Task: estimate the MACE-MPA-0 (machine-learned potential) result for ordered RuGe0.25Si0.75 (space group R3).
Answer: bulk elastic modulus 171 GPa

Q: What does PET-OMat-S (machine-learned potential) give for Co4SiGe3 (space group Pm)?
A: The bulk elastic modulus is 157 GPa.

Task: estimate the DFT-LDA result for copper.
Answer: bulk elastic modulus 200 GPa
In the lab, it shows a bulk modulus of 137 GPa.

Q: What does DFT (PBE) give for Pb3ZrTi2O9 (space group P4mm)?
A: The bulk elastic modulus is 59 GPa.

Task: estimate the DFT (PBE) result for ordered Na0.8Li0.2H (space group I4/mmm).
Answer: bulk elastic modulus 24 GPa

Task: estimate the MACE-MPA-0 (machine-learned potential) result for NbCrAlC (space group P6_3mc).
Answer: bulk elastic modulus 179 GPa

Task: estimate the MACE-MPA-0 (machine-learned potential) result for Ge3C (space group P-6m2).
Answer: bulk elastic modulus 57 GPa

Q: What does SevenNet-l3i5 (machine-learned potential) give for InGa4AlSb6 (space group P3m1)?
A: The bulk elastic modulus is 33 GPa.

Task: estimate the DFT (PBEsol) result for ordered Sc0.25Ga0.25Al0.5N (space group Pm).
Answer: bulk elastic modulus 180 GPa

Task: estimate the SevenNet-l3i5 (machine-learned potential) result for CuIrNiAl (space group R3m).
Answer: bulk elastic modulus 195 GPa

Task: estimate the PET-OMat-S (machine-learned potential) result for Al7N2P3As2 (space group Imm2).
Answer: bulk elastic modulus 94 GPa

Task: estimate the MACE-MPA-0 (machine-learned potential) result for Sr2ZrSnO6 (space group P4/m).
Answer: bulk elastic modulus 140 GPa

Q: What does SevenNet-0 (machine-learned potential) give for YInN2 (space group I4/mmm)?
A: The bulk elastic modulus is 151 GPa.

Q: What does MACE-MPA-0 (machine-learned potential) give for TlNaH2O2 (space group Pm) (remark: doubtful: it relaxed to a cell whose proportions differ from the given one's by over 8%)?
A: The bulk elastic modulus is 8 GPa.

Task: estimate the PBE+D3(BJ) result for Bi3SbSe6 (space group R-3m).
Answer: bulk elastic modulus 39 GPa

Q: What does GFN1-xTB (tight binding) give for indium(III) phosphide (space group P-6m2)?
A: The bulk elastic modulus is 88 GPa.
Experimentally, InP (F-43m) has a bulk modulus of 72.7 GPa.

Q: What does DFT (PBE) give for TiSiC2 (space group P6_3mc)?
A: The bulk elastic modulus is 178 GPa.

Task: estimate the MACE-MPA-0 (machine-learned potential) result for ordered Mg0.75Zn0.25Se (space group C2/m).
Answer: bulk elastic modulus 64 GPa

Task: estimate the DFT (PBE) result for HgCuSTe (space group P-4m2).
Answer: bulk elastic modulus 52 GPa

Task: estimate the MACE-MPA-0 (machine-learned potential) result for Cu2InScO4 (space group P2/m).
Answer: bulk elastic modulus 120 GPa

Task: estimate the PET-OMat-S (machine-learned potential) result for cubic GdNiSb.
Answer: bulk elastic modulus 86 GPa

Q: What does vdW-DF-cx give for RbCdSb (space group P4/nmm)?
A: The bulk elastic modulus is 25 GPa.

Q: What does DFT (PBEsol) give for wolfram?
A: The bulk elastic modulus is 324 GPa.
As measured, it has a bulk modulus of 310 GPa (bcc, 298 K).

Q: What does Tersoff (force field) give for zinc-blende GaAs (space group F-43m)?
A: The bulk elastic modulus is 74 GPa.
In the lab, it shows a bulk modulus of 74.8 GPa (single crystal, 300 K, from single-crystal elastic constants).